Experimentally, AuCd (Pm-3m) has a volume of 18.30 Å³/atom (diffraction). When AuCd (P6$_{3}$/mmc) is calculated with r²SCAN, the volume is 18.9 Å³ per atom.

We ran r²SCAN+U on Sr$_{2}$MnPtO$_{6}$ (Fm$\bar{3}$m) and found that its volume is 11.9 Å³ per atom.

When VCr$_{2}$B$_{2}$C (Cmmm) (no spin) is calculated with r²SCAN, the energy of formation is -0.48 eV per atom.

When CuFe2InSe4 (I-42m) is calculated with HSE, the calculated band gap is 1.68 eV.

When PbSiO$_{3}$ (Pbcm) is calculated with r²SCAN+rVV10, the net moment is 0.00 μB per atom.

We ran r²SCAN+U on SrNiF$_{5}$ (C2/c) and found that its net moment is 0.00 μB per atom.

When alpha-NaFeO2-type KErSe$_{2}$ is calculated with GGA-PBE, the density is 5.22 g/cm³ and the energy above competing phases is -165 meV/atom.

When SrMgCu (Pnma) is calculated with GGA-PBE, the energy of formation is -0.09 eV per atom.

When SmZnSb$_{2}$ (P4/nmm) is calculated with r²SCAN, the volume is 25.3 Å³ per atom.

We ran r²SCAN on Fe$_{3}$O$_{4}$F (C2/c) and found that its net moment is 0.00 μB per atom.

We ran r²SCAN+U on Co3V2O7(OH)2 (P-3m1) and found that its density is 3.25 g/cm³ and its energy above competing phases is 30 meV/atom.

We ran r²SCAN on LaAuSb (P6$_{3}$/mmc) and found that its energy of formation is -1.11 eV per atom.

When Ba$_{3}$HgTa$_{2}$O$_{9}$ (P$\bar{3}$m1) is calculated with HSE, the calculated least direct gap is 4.96 eV, the density is 8.36 g/cm³ and the energy above competing phases is 31 meV/atom.

We ran r²SCAN+rVV10 fit to orders, mean field on CsMn$_{2}$SbS (I4mm) (transition: Néel) and found that its mean-field Néel temperature by the fit to orders is 1371 K.

We ran r²SCANh on Mg2ZnBe2Se5 (C2) and found that its net moment is 0.00 μB per atom.

When TmAuIn (P-62m) is calculated with r²SCAN (remark: 4f levels left out), the calculated band gap is 0.00 eV.

When WOCl$_{3}$ (P4$_{2}$nm) is calculated with HSE, the calculated least direct gap is 1.31 eV.

We ran r²SCAN on ThRu$_{3}$C (Pm$\bar{3}$m) (no spin) and found that its density is 12.18 g/cm³, its cohesive energy is 6.79 eV/atom and its states at Fermi level is 0.38 per eV per atom.

We ran r²SCAN on TlAuCl$_{2}$ (Pa$\bar{3}$) and found that its volume is 30.9 Å³ per atom.

We ran r²SCAN+U on Na$_{3}$Ca$_{2}$WO$_{6}$ (C2/m) and found that its density is 4.68 g/cm³ and its energy above competing phases is 30 meV/atom.

We ran r²SCAN on Ti$_{2}$Nb$_{4}$Al$_{4}$C$_{9}$ (R$\bar{3}$m) and found that its net moment is 0.00 μB per atom.

When quaternary Heusler MnCoRhSn is calculated with r²SCAN, the density is 9.64 g/cm³, the energy above competing phases is -3 meV/atom, the cohesive energy is 4.53 eV/atom and the states at Fermi level is 0.30 per eV per atom.

When Mg$_{2}$CdB$_{2}$ (R$\bar{3}$m) is calculated with r²SCAN, the volume is 14.1 Å³ per atom.

When Ta4WAl3B (P-31m) is calculated with GGA-PBE, the volume is 15.5 Å³ per atom.